SrSnS2 (Pm) | r²SCAN+rVV10 | ΔE_f -1.50 eV per atom
Ga7Ge2Sb9H2 (Amm2, orthorhombic) | r²SCAN with spin-orbit coupling | valley splitting at the valence band maximum (r2SCAN) 0.000 meV
RbNi2Se3 (R-3m, rhombohedral) | r2SCAN | ε_∞ 12.47 | lowest optical phonon frequency 48 cm^-1 | highest optical phonon frequency for q → 0 including the nonanalytic term 293 cm^-1 | highest principal index of refraction 4.04 | average transverse effective charge of nickel 0.31 e
Na2Au (I4/mcm, tetragonal) | r2SCAN | mass per unit volume 5.39 g/cm^3 | energy above the convex hull of competing phases -13 meV per atom | cohesive energy 2.14 eV per atom | electronic DOS g(E_F) 0.29 per eV per atom
TcBe2 (P-62m) | r2SCAN | mass per unit volume 6.56 g/cm^3 | energy above the convex hull of competing phases 146 meV per atom | cohesive energy 4.89 eV per atom | electronic DOS g(E_F) 0.58 per eV per atom
TaNb2N5 (Cmcm, orthorhombic) | HSE06 | calculated smallest direct gap 2.05 eV
LiScO2 (I41/amd, tetragonal) | a calculation of effective masses (r²SCAN on HSE06's structure, without spin-orbit coupling) | energy separation between the VBM and the opposite-spin valence band edge 0.00 eV
Sb2OS2 (P21/c, monoclinic) | r²SCAN+D4 | volume per atom 21.8 Å³ per atom; vs experiment: Sb2OS2 (P-1): volume = 21.36 Å³/atom (diffraction)
MgGa2GeN4 (I-42m, tetragonal) | r2SCAN | conduction-band effective mass 0.22 m0
BaMgAs2O7 (P21/c, monoclinic), gap: G0W0, wavelength: 205, thickness: 500 | G0W0 from r²SCAN | calculated E_g (G0W0, target gap for shifting the spectrum) 7.00 eV
Ca4Cu3In2P5 (P-6m2, hexagonal) | HSE06 | calculated smallest direct gap 1.15 eV | mass per unit volume 4.18 g/cm^3
Ca8Si19O40F12 (P1) | r²SCAN, of the electrons alone, at long wavelengths | index of refraction 1.518 | Δn 0.005
SrGeF4 (P4/nmm, tetragonal) | r²SCAN+rVV10 | ΔE_f -3.24 eV per atom
Li2Sb (F-43m, cubic) | r2SCAN | minimum plasma energy over polarizations 5.44 eV | solar absorptance α_s (flat surface) 31 % | negative of the ratio of the real to the imaginary part of the permittivity at 555 nm 1.64 | reflectivity at 555 nm 59 % | daylight transmittance at a film thickness of 10 nm 87 % | reflectance contrast between polarisations at 555 nm 0 points
Rb2YF5 (Cmcm, orthorhombic) | r2SCAN | mass per unit volume 3.92 g/cm^3 | energy above the convex hull of competing phases 18 meV per atom | cohesive energy 4.98 eV per atom
La4Ge2TeI2 (P-3m1, trigonal), temperature: 300 | Boltzmann equation in PET-MAD, on a structure that the potential relaxed and DFT didn't | MLIP-BTE fraction of phonon thermal conductivity arising from intermode tunneling at room temperature 2 % | fraction of the scattering of heat-carrying phonons arising from four-phonon (4ph) processes at room temperature in a Boltzmann transport calculation with a machine learning interatomic potential (MLIP) 11 % | MLIP-BTE mean free path Λ_50 at 50% thermal conductivity accumulation at room temperature 25.8 nm